DFT results

## Sc2BiGaO (P4/mmm)
rev-vdW-DF2 results
DOS near EF (about ±0.4 eV): 0.679 states/eV per atom

## InAl2Y6Ag3 (Immm, no. 71), at the lattice parameters of Mg3Y6Al2In
rev-vdW-DF2 results
DOS near EF (about ±0.4 eV): 0.791 states/eV per atom

## Pt2TaS3TeSe2 (Cm, no. 8)
rev-vdW-DF2 results
DOS near EF (about ±0.4 eV): 0.379 states/eV per atom

## PtIr3Nd2 (R-3m, no. 166)
LDA results
DOS near EF (about ±0.4 eV): 3.072 states/eV per atom
near-EF spin polarization: 81.14 %
largest single-site spin moment (m_max): 3.174 μB

## Hf2TaV3N6 (R32)
r2SCAN+SOC results
DOS near EF (about ±0.4 eV): 0.419 states/eV per atom

## Mo6BGe2 (P-31m, no. 162)
HSE06 results
DOS near EF (about ±0.4 eV): 0.469 states/eV per atom
maximum phonon frequency at Γ (simulation cell): 653.1 cm⁻¹

## Y3ZnAl2 (P4/mmm)
WC results
DOS near EF (about ±0.4 eV): 0.573 states/eV per atom

## Sn3TiSe8 (P2/m, no. 10), +1.2% axial strain in the [100] direction
LDA results
DOS near EF (about ±0.4 eV): 0.312 states/eV per atom

## Ti3V3Mo2WCo3 (Imm2)
HSE06 results
DOS near EF (about ±0.4 eV): 0.403 states/eV per atom
enthalpy of mixing ΔH_mix from the F-43m end members TiVMoCo and TiVWCo: -0.732 meV per atom

## Au2V3Zr3 (R32, no. 155)
LDA results
DOS near EF (about ±0.4 eV): 1.057 states/eV per atom

## Al2Mn (P4/mmm, no. 123)
PBEsol results
DOS near EF (about ±0.4 eV): 0.644 states/eV per atom
near-EF spin polarization: 1.66 %
maximum phonon frequency at Γ (simulation cell): 425.9 cm⁻¹
largest single-site spin moment (m_max): 1.347 μB

## Nb3C2 (P4/mbm, no. 127)
PBEsol results
DOS near EF (about ±0.4 eV): 0.446 states/eV per atom

## Ti2HfC3 (P-3m1, no. 164), under 15 GPa
optPBE-vdW results
DOS near EF (about ±0.4 eV): 0.134 states/eV per atom

## Ti2Nb2SeS (Imma), +1.12% shear strain between [010] and [001]
rVV10 results
DOS near EF (about ±0.4 eV): 0.670 states/eV per atom
strain energy per atom: 0.201 meV per atom
τ_shear: 0.315 GPa

## RuAl (R-3m)
HSE06 results
DOS near EF (about ±0.4 eV): 0.575 states/eV per atom

## Ga3CdBa (F222, no. 22)
PBEsol results
DOS near EF (about ±0.4 eV): 0.355 states/eV per atom
maximum phonon frequency at Γ (simulation cell): 205.5 cm⁻¹

## ordered ZrWAl0.75Ga0.25 (Amm2, no. 38), at the lattice parameters of Zr4Nb4Al3Ga
HSE12+SOC results
DOS near EF (about ±0.4 eV): 0.387 states/eV per atom

## Nb2ZrN3 (R32, no. 155)
SCAN+rVV10 results
DOS near EF (about ±0.4 eV): 0.328 states/eV per atom

## MoTiW2Se8 (Pmm2, no. 25), +2.25% [010]/[100] shear strain
LDA results
DOS near EF (about ±0.4 eV): 0.360 states/eV per atom
strain energy per atom: 0.532 meV per atom
τ_shear: 0.376 GPa

## Ti2WC2Si (P63/mmc, no. 194)
SCAN+rVV10 results
DOS near EF (about ±0.4 eV): 0.451 states/eV per atom

## Ba2Zn4BiP3 (C222)
r2SCAN+SOC results
DOS near EF (about ±0.4 eV): 0.308 states/eV per atom

## Fe3N2 (I4/mmm, no. 139), ε = +1.5% along [100], all other strain components zero
PBEsol results
remark: not the ground state
DOS near EF (about ±0.4 eV): 1.107 states/eV per atom
maximum phonon frequency at Γ (simulation cell): 667.7 cm⁻¹
largest single-site spin moment (m_max): 2.149 μB
strain energy per atom: 1.866 meV per atom
uniaxial stress (tension positive): 4.533 GPa

## Sr2ZnNi3Si4N2 (C222)
LDA results
DOS near EF (about ±0.4 eV): 0.346 states/eV per atom

## HfTiVInC (Pmmm)
r2SCAN results
DOS near EF (about ±0.4 eV): 0.661 states/eV per atom
maximum phonon frequency at Γ (simulation cell): 673.7 cm⁻¹

## AlCo2V (Fm-3m, no. 225)
PBEsol results
DOS near EF (about ±0.4 eV): 0.713 states/eV per atom
near-EF spin polarization: 49.89 %
maximum phonon frequency at Γ (simulation cell): 376.8 cm⁻¹
largest single-site spin moment (m_max): 0.900 μB
observed: ordered moment = 0.92 μB (for Co)

## Ni3Fe6Si2Ge (Imm2, no. 44)
PBEsol results
DOS near EF (about ±0.4 eV): 0.852 states/eV per atom
near-EF spin polarization: -41.11 %
Voigt–Reuss–Hill shear modulus: 56.03 GPa
isotropic Young's modulus in the Voigt–Reuss–Hill (VRH) scheme: 154.4 GPa
maximum phonon frequency at Γ (simulation cell): 332.1 cm⁻¹
largest single-site spin moment (m_max): 2.542 μB

## Pt2NiBa2 (P-3m1, no. 164)
HISS results
DOS near EF (about ±0.4 eV): 0.572 states/eV per atom
Voigt–Reuss–Hill shear modulus: 13.01 GPa
isotropic Young's modulus in the Voigt–Reuss–Hill (VRH) scheme: 33.86 GPa
stiffness matrix element C11: 102.5 GPa
stiffness matrix element C12: 27.34 GPa
stiffness matrix element C13: 4.64 GPa

## Ta3Nb5AlGaGe2 (P1)
AM05 results
DOS near EF (about ±0.4 eV): 0.669 states/eV per atom
enthalpy of mixing ΔH_mix from the P422 end members Ta8AlGaGe2 and Nb8AlGaGe2: -0.652 meV per atom

## Sn3Bi2P6 (R3m, no. 160), at the lattice parameters of Bi2Sn3As6
LDA results
DOS near EF (about ±0.4 eV): 0.258 states/eV per atom

## Rh2CuAl9 (P-3m1)
r2SCAN+SOC results
DOS near EF (about ±0.4 eV): 0.410 states/eV per atom

## GeTe (R-3m)
LDA results
DOS near EF (about ±0.4 eV): 0.130 states/eV per atom
ΔE relative to R3m: 8.79 meV per atom

## B2 AlRh (Pm-3m, no. 221)
WC results
DOS near EF (about ±0.4 eV): 0.337 states/eV per atom